Benchmark for langasite-type Ca3Al3TaSi2O14

Density
- calculated, r²SCAN: 4.02 g/cm³
- calculated, HSE: 4.006 g/cm³
- experiment: 4.04 g/cm³ (langasite type, single crystal, 298 K)

Static dielectric constant
- calculated, GGA-PBEsol: 17.07
- calculated, r²SCAN: 14.5
- experiment: 13.5 (in the basal plane, 295 K, free)